First-principles data

Rb2CaZn2Si2H10 [P-1]
functional: r²SCAN
calculated band gap: 3.11 eV

ZnGe$_2$I$_6$ [Cm]
functional: HSE
calculated band gap: 2.75 eV

LiMg$_2$AlTe$_4$ [I-42m]
functional: G0W0 with spin-orbit coupling
calculated band gap: 3.88 eV

LiAgZnGeO$_4$ [Pc]
functional: an optimally tuned hybrid with spin-orbit coupling
calculated band gap: 4.34 eV

LiAs$_3$O$_8$ [C2/c], start: r²SCAN
functional: GW (G0W0 from r²SCAN)
calculated band gap: 3.92 eV

Ag$_{15}$ZnSiP$_{15}$N$_{32}$ [I-4]
functional: r²SCANh
calculated band gap: 3.01 eV

SrCe$_2$O$_4$ [I-42d]
functional: HSE
calculated band gap: 3.52 eV

Ba$_7$Co$_2$Ta$_3$Nb$_2$O$_{21}$ [R-3m]
functional: r²SCAN
calculated band gap: 0.00 eV

WSeS [C2/m]
functional: HSE
calculated band gap: 1.51 eV
experimental value: WSeS (P3m1): optical gap = 1.9 eV (film, 1 layer, 0 K, photoluminescence)

Ag$_2$MnSiSe$_4$ [Pmn2$_1$]
functional: HSE
calculated band gap: 2.01 eV

SrThRh$_2$ [Pmmn]
functional: r²SCAN
calculated band gap: 0.00 eV

Be$_6$Ga$_8$AlSi$_6$B$_3$N$_{24}$ [P1]
functional: HSEsol
calculated band gap: 5.90 eV

Sr24MnNbW6N32 [P1]
functional: r²SCANh
calculated band gap: 1.64 eV

TlInTeO$_6$ [P4$_2$nm]
functional: HSE
calculated band gap: 1.61 eV

GaZrF$_7$ [Cmme]
functional: HSE
calculated band gap: 7.81 eV

Be$_4$HgPo$_4$Te [I-4]
functional: r²SCAN
calculated band gap: 1.55 eV

Rb2TiSi3O9 [P63/m]
functional: HSE
calculated band gap: 5.12 eV

SbTe$_2$F$_6$ [P-1]
functional: HSE
calculated band gap: 1.18 eV

Li7BiTe2 [I4/mmm]
functional: r²SCAN+rVV10
calculated band gap: 1.25 eV

NbMnFe$_2$Sn$_8$ [P422]
functional: r²SCAN+rVV10
calculated band gap: 0.00 eV

Li$_8$HfO$_6$ [P6$_3$cm]
functional: HSE
calculated band gap: 5.72 eV

LiTaO$_2$ [P-6m2]
functional: HSE
calculated band gap: 2.63 eV

BiScSnO6 [P42nm]
functional: HSE
calculated band gap: 2.38 eV

Mo$_6$Hg [P4/nmm]
functional: r²SCAN
calculated band gap: 0.00 eV